DFT results

Compound	Space group	Case	Functional	Remark	Result	observed
Ba4SrO5	I4/m	+1.12% shear strain between [110] and [001]	AK13	-	ε_∞ (isotropic average) 3.647; directionally averaged long-wavelength refractive index 1.910	-
ordered Li3As0.5P0.5	P-6m2	-	HSE	-	formation energy per atom -0.79 eV/atom	-
Ti2WTa2C5	P3m1	same cell size and shape as Ta2WMo2C5	r²SCAN	-	electronic density of states near the Fermi level (within about 0.2 eV) 0.507 states/eV per atom	-
Fe3NiCo2	Cmmm	-	PET-OMat-S (machine-learned potential)	-	V/N 11.4 Å³/atom	-
Ca2Cu2PAs	P-6m2	+1.6% uniaxial strain along [1-100]	r²SCAN	without LO-TO splitting	highest phonon wavenumber at q = 0 (without LO–TO splitting) 267 cm⁻¹	-
alpha-dilithium oxide	-	-	HSE	-	a 4.566 angstrom; crystallographic density D_x 2.085 g/cc; mean NN distance 1.977 angstrom; Li–neighbour distance averaged over the 4 closest atoms 1.977 angstrom	a = 4.611 Å (anti-fluorite, 298 K), density = 2.013 g/cm³ (CaF2 type)
Nb4CuAl	I422	-	GGA-PBEsol	-	V/N 16.3 Å³/atom	-
tetragonal barium dioxide	-	-	DD-r²SCANH	-	theoretical band gap E_g 5.15 eV	-
Hg2CdTeSSe	P21	-	Stillinger-Weber (force field)	-	V/N 28.7 Å³/atom	-
magnesium metasilicate post-perovskite	Cmcm	-	LDA	-	V/N 8.0 Å³/atom	MgSiO3 (Pbca): volume = 10.39 Å³/atom (diffraction)
In6N5As	P31m	-	GGA-PBEsol	-	B_0 115 GPa	-
CsHO	Cmc21	+1.5% biaxial strain in the (001) plane	AK13	-	theoretical minimum vertical band gap 6.231 eV	-
NiSi2 (nickel disilicide)	Fm-3m	-	r²SCAN	-	lowest q = 0 optical phonon frequency ν_opt (minus sign if imaginary) 317.3 cm⁻¹; dimensionless electron–phonon coupling λ_el-ph 0.275; electronic mean free path at T = 300 K 13.96 nm	-
Ta2ScLaO8	C2	-	evGW0@PBEsol	-	theoretical minimum vertical band gap 6.088 eV	-
ZnBeTe2	P3m1	-	r²SCAN+D3(BJ)	doubtful: it includes the strain energy of another functional's geometry	formation energy per atom -0.46 eV/atom	-
LiH (lithium hydride)	R3m	-3% equibiaxial strain in (0001)	GGA-PBEsol	-	V/N 7.5 Å³/atom	unstrained LiH (Fm-3m): volume = 8.16 Å³/atom (diffraction)